Computed values

crystal; space group; case; functional; remark; result; measured
InGaSeTe; P4/mbm, tetragonal; -; PW91; -; density of states within about 0.4 eV of the Fermi level 0.062 states/eV per atom; -
1T'-TaTe₂; -; +2% axial strain in the [100] direction; PBE+D3(BJ); -; "longest distance from Ta to its first shell of neighbours 2.893 Å; mean transverse strain -0.409 %"; -
TiVO₄; I-4m2, tetragonal; -1.2% axial strain in the [001] direction; DFT-PBE; doubtful: the average over energy may be far from the value at the Fermi level itself, and can even change the other way; "density of states within about 0.2 eV of the Fermi level 0.543 states/eV per atom; spin polarisation near the Fermi level 94.46 %"; -
Sb₃InSe₂Te₄; -; 2D slab, uniaxial strain εyy = +1.5%, y in-plane and ⊥ shortest lattice vector; DFT-PBE; -; transverse strain in the plane -0.298 %; -
Ga₅AlN₆; R3, rhombohedral; -; DFT-PBE; -; volume 11.6 Å³/atom; -
Y₂InGaO₆; R3, rhombohedral; -; LAK; doubtful; hole mass (harmonic mean over directions) 2.605 m_e; -
Nb₄BPTe₂; P-3m1, trigonal; +0.75% equibiaxial strain in (0001); PET-OMat-S (machine-learned potential); -; volume 18.5 Å³/atom; -
LuSc₄N₅; I4/m, tetragonal; -; DFT-PBEsol; -; formation energy -2.03 eV/atom; -
Au₂AgSn; P-6m2, hexagonal; +0.8% equibiaxial strain in (0001); SevenNet-l3i5 (machine-learned potential); -; "energy relative to the unstrained cell 0.779 meV/atom; mean in-plane stress, positive in tension 0.694 GPa"; -
Hg5Se4Te; I-4m2; +2% uniaxial strain along [001], other dimensions held; DFT (LDA); -; "energy relative to the unstrained cell 2.242 meV/atom; uniaxial stress, positive in tension 1.218 GPa"; -
GaSe; -; 2D slab, ΔL/L0 = +3% along the in-plane direction orthogonal to a shortest lattice vector, other dimensions clamped; HSE06@PBE; -; electron affinity 4.01 eV; -
WS₂; P6₃/mmc, hexagonal; -1.2% equibiaxial strain in (0001); PBE+D3(BJ); -; calculated smallest direct gap 2.010 eV; WS2 (P63/mmc): smallest direct gap = 1.97 eV (roughly, as the A exciton's energy, at an unstated temperature, by spectroscopic ellipsometry, on exfoliated multilayer flakes)
InGa3Al2P6; P-4m2; -; PET-OMAD-S (machine-learned potential); -; formation energy -0.41 eV/atom; -
ordered Zr₀.₅Hf₀.₅Si; P2₁/m, monoclinic; -; DFT-PBEsol; -; "lattice constant a 5.240 Å; lattice constant b 3.766 Å; lattice constant c 6.884 Å; density 7.969 g/cm³; mean distance to the nearest neighbour 2.577 Å; β of the conventional cell 90.20 °"; -
chalcopyrite AgGaSe₂; -; -; DFT (LDA); -; volume 24.1 Å³/atom; volume = 24.26 Å³/atom (diffraction)
Sb₂Te₃; -; 2D slab, uniaxial ε = -0.8% along the shortest lattice translation; DFT-PBEsol; -; calculated band gap 0.70 eV; -
zinc-blende MgTe; -; -; DFT-PBEsol; -; "shear modulus (Hill average) 11.65 GPa; Young's modulus (Hill average) 31.59 GPa; elastic constant C11 45.72 GPa; elastic constant C12 31.81 GPa; elastic constant C44 16.47 GPa"; -
NbCo₃; Pm-3m, cubic; at the lattice parameters of NbZn₃; DFT-PBE; -; "density of states within about 0.2 eV of the Fermi level 1.051 states/eV per atom; mean Fermi velocity 1.984 10⁵ m/s; spin polarisation near the Fermi level -92.37 %; largest spin moment on one atom 0.891 μB"; -
BiAlO3; R3m; +1% biaxial strain in the (0001) plane; revPBE; -; mean electron effective mass 0.32 m_e; -
ordered SnS₁.₂₅Se₀.₇₅; Cm, monoclinic; -; SCAN; doubtful: it includes the strain energy of another functional's geometry; formation energy -0.42 eV/atom; -
YSc₂N₃; P-3m1, trigonal; under uniaxial strain of +1.6% in the [1-100] direction, other dimensions fixed; DFT-PBE; -; "mean distance to the nearest neighbour 2.317 Å; shortest distance from Y to its first shell of neighbours 2.396 Å; longest distance from Y to its first shell of neighbours 2.406 Å"; -
PbSi₂N₄; Pm, monoclinic; -; DFT-PBE; -; mean distance from the Pb site to its 4 nearest neighbours 2.136 Å; -
Ti₃Ni₃Al₂; Pm, monoclinic; +2% equibiaxial strain in (001); DFT-PBEsol; -; "lattice constant a 5.162 Å; lattice constant b 4.253 Å; lattice constant c 5.259 Å; density 5.740 g/cm³; mean distance to the nearest neighbour 2.532 Å; shortest distance from Al to its first shell of neighbours 2.497 Å"; -
ZrGeO4; Cmmm; -; AM05; -; calculated band gap 1.12 eV; -